First-principles data

Q: What does MACE-MPA-0+D3(BJ) (machine-learned potential) give for BSe (space group R3m) (remark: doubtful: it relaxed to a cell whose proportions differ from the given one's by over 8%)?
A: The atomic volume is 18.1 A^3/atom.

Task: estimate the DFT-HSE06 result for Ca3SO5 (space group Imm2).
Answer: atomic volume 14.5 A^3/atom

Task: estimate the DFT-r2SCAN result for LaPSe (space group Pnma).
Answer: atomic volume 24.4 A^3/atom

Task: estimate the DFT-r2SCAN result for YHf2Rh3 (space group P4/mmm).
Answer: atomic volume 18.2 A^3/atom

Task: estimate the PET-OMAD-S (machine-learned potential) result for ScTi3AsP (space group Amm2).
Answer: atomic volume 15.8 A^3/atom

Q: What does r2SCAN+rVV10 give for CrZrTaC3 (space group Imm2)?
A: The atomic volume is 11.2 A^3/atom.

Q: What does DFT (LDA) give for ordered SnTe0.75Se0.25 (space group Pm-3m)?
A: The atomic volume is 29.7 A^3/atom.

Task: estimate the MACE-MPA-0 (machine-learned potential) result for Hf6MnAsP (space group P-6).
Answer: atomic volume 18.4 A^3/atom

Task: estimate the r2SCAN+SOC result for AuCu4Ag2In2 (space group C2/m).
Answer: atomic volume 15.6 A^3/atom

Q: What does HSE06+D3(BJ) give for Al2TeSeS3 (space group Cm)?
A: The atomic volume is 22.5 A^3/atom.

Task: estimate the SCAN+rVV10 result for SrTaNiAs2 (space group F222).
Answer: atomic volume 20.2 A^3/atom

Experimentally, MoP (P-6m2) has a volume of 14.35 Å³/atom (diffraction).
Q: What does PET-MAD-S 1.6 (machine-learned potential) give for MoP (space group I41md)?
A: The atomic volume is 14.5 A^3/atom.

Task: estimate the MACE-MPA-0 (machine-learned potential) result for NbW3 (space group Immm).
Answer: atomic volume 16.5 A^3/atom

Q: What does DFT-PBEsol give for CsCaBr3 (space group Cmcm)?
A: The atomic volume is 34.7 A^3/atom.

Q: What does DFT (LDA) give for BeGaSiN3 (space group Cc)?
A: The atomic volume is 9.2 A^3/atom.

Q: What does DFT-PBEsol give for Au2HgSiSTe2Se (space group Cm)?
A: The atomic volume is 26.2 A^3/atom.

Task: estimate the PET-OMat-S (machine-learned potential) result for ordered In0.2Ga0.8P0.8Sb0.2 (space group Cm).
Answer: atomic volume 23.6 A^3/atom

Task: estimate the DFT-HSE06 result for Pb4Ti2ZrSnO12 (space group Fmm2).
Answer: atomic volume 13.5 A^3/atom

Task: estimate the r2SCAN+D3(BJ)-ATM+SOC result for BaAu2Ga2 (space group I4/mmm).
Answer: atomic volume 22.7 A^3/atom

Q: What does DFT-PBEsol give for Ta4GaTe3SeS4 (space group R3m)?
A: The atomic volume is 23.2 A^3/atom.

Q: What does DFT-r2SCAN give for Hf3Rh2In3 (space group P-62m)?
A: The atomic volume is 19.5 A^3/atom.

Measurements on AgBr (Fm-3m) find a volume of 24.04 Å³/atom (diffraction).
Q: What does DFT-r2SCAN give for rock-salt AgBr?
A: The atomic volume is 24.2 A^3/atom.

Task: estimate the DFT-PBEsol result for Ti3Mo2Pt (space group Cmmm).
Answer: atomic volume 15.1 A^3/atom

Task: estimate the DFT-r2SCAN result for Mg5PdCu4 (space group P4/mmm).
Answer: atomic volume 15.3 A^3/atom